Computed values

Calculations on Ca6N2SbAs (Fm-3m) with DFT (PBE) (remark: doubtful) yield a static permittivity of 36. Calculations on ordered Zr0.5Ti0.5SiO4 (P1) with MACE-MPA-0 (machine-learned potential) yield an energy of formation of -3.1 eV per atom. With DFT-LDA, we obtain for ordered Si0.5Ge0.5(11-20) (R-3m) (film thickness: 9.9 Å, termination: H) (remark: doubtful: it includes the strain energy of another functional's geometry) a surface energy relative to the bulk and H2 molecules of 0.115 J/m². With PET-MAD-S 1.6 (machine-learned potential), we obtain for In3NPAs (P3m1) an energy of formation of -0.1 eV per atom. Calculations on ScCu3In2O6(010) (C2/m) (film 9.8 angstroms in thickness) with DFT-LDA (remark: doubtful: it includes the strain energy of another functional's geometry) yield a surface energy of 1.1 J/m². With DFT (PBEsol), we obtain for a two-dimensional crystal of zirconium(IV) telluride a density of states within about 0.4 eV of the Fermi level of 0.316 states/eV per atom. Calculations on ordered Cd0.75Zn0.25Se(11-20) (P3m1) (film 10.5 angstroms in thickness) with DFT (PBEsol) yield a mean distance to the nearest neighbour of 2.530 Å, a distance between the film's outermost nuclei of 9.002 Å and a shortest distance between two atoms of 2.370 Å. Calculations on the (10-10) surface of HfN (P63/mmc) (8.2 Å film) with DFT (PBE) yield a mean distance to the nearest neighbour of 2.216 Å, a distance between the film's outermost nuclei of 6.830 Å and a shortest distance between two atoms of 2.180 Å. Calculations on a neutral Mo-on-W antisite defect (site 1 of 2) in a sheet of W2MoS6 (27 atoms per supercell, pure elements as reference) with DFT-LDA yield a defect formation energy of -0.2 eV. With r2SCAN+rVV10, we obtain for α-SnO (P4/nmm) a lattice constant a of 3.800 Å, a lattice constant c of 4.753 Å, a density of 6.521 g/cm³, a mean distance to the nearest neighbour of 2.221 Å and a mean spacing of the layers of 4.753 Å. Measurements on SnO (P4/nmm) find a = 3.81 Å (tP4) and a density of 6.446 g/cm³ (tetragonal, 273 K). Calculations on HfSi2C3 (Cmc21) with r2SCAN meta-GGA yield a computed band gap of 0.5 eV. With DFT (PBEsol), we obtain for a neutral C-on-Si antisite (site 1 of 2) in NbSi2C3 (P3m1) (24-atom cell) a density of states within about 0.4 eV of the Fermi level of 0.290 states/eV per atom. With DFT-LDA, we obtain for Br on the Se site (site 1 of 2) in α-gold monoselenide (C2/m) (1-in-12 replacement) a density of states within about 0.4 eV of the Fermi level of 0.195 states/eV per atom. With PBE+D3(BJ), we obtain for Hf3S5Se (Cm) a hole mass (harmonic mean over directions) of 0.565 m_e. With AM05, we obtain for willemite-II trisilicon tetranitride a computed widest gap near the Fermi level of 3.992 eV and a computed gap between filled and empty levels of 3.992 eV. In experiments on Si3N4 (amorphous), the band gap is 5.0 eV (stoichiometric). With DFT (PBEsol), we obtain for titanium(III) nitride a density of states within about 0.2 eV of the Fermi level of 0.421 states/eV per atom and a mean Fermi velocity of 7.066 10⁵ m/s. Calculations on P on the N site (site 2 of 6) in In3GaAl2N6 (P1) (1-in-12 replacement) with AM05 (remark: doubtful: it includes the strain energy of another functional's geometry) yield a substitution energy of 2.5 eV. Calculations on marcasite iron ditelluride(010) (Pnnm) (film 12.5 angstroms in thickness) with DFT (PBE) (remark: doubtful) yield a mean distance to the nearest neighbour of 2.511 Å, a distance between the film's outermost nuclei of 11.33 Å and a shortest distance between two atoms of 2.427 Å. With DFT-LDA, we obtain for a two-dimensional crystal of rhombohedral chromic chloride (1-layer slab) an electron affinity of 4.8 eV. With optB88-vdW, we obtain for Bi on the Nb site (site 2 of 2) in ordered Ta0.25Nb0.75N (Imm2) (Bi doping level: 6.67%) a density of states within about 0.4 eV of the Fermi level of 0.207 states/eV per atom. With DFT (PBE), we obtain for C49 titanium disilicide (Cmcm) a lattice constant a of 3.546 Å, a lattice constant b of 13.56 Å and a lattice constant c of 3.578 Å. Experiment gives TiSi2 (Cmcm) a = 3.55, b = 13.49, c = 3.55 Å (film, X-ray diffraction, on the paper's own axes). With AM05, we obtain for NaLiBi2O6 (R32) an energy of formation of -1.0 eV per atom. Calculations on thortveitite (Sc2Si2O7) (C2/m) with SevenNet-l3i5 (machine-learned potential) yield a volume of 12 Å³ per atom. In the lab, it shows a volume of 11.47 Å³/atom (diffraction). Calculations on Al on the Ge site (site 6 of 9) in ordered Ge0.75Si0.25 (P3m1) (1-in-27 replacement) with optB88-vdW (remark: doubtful: it includes the strain energy of another functional's geometry) yield a substitution energy of 0.1 eV.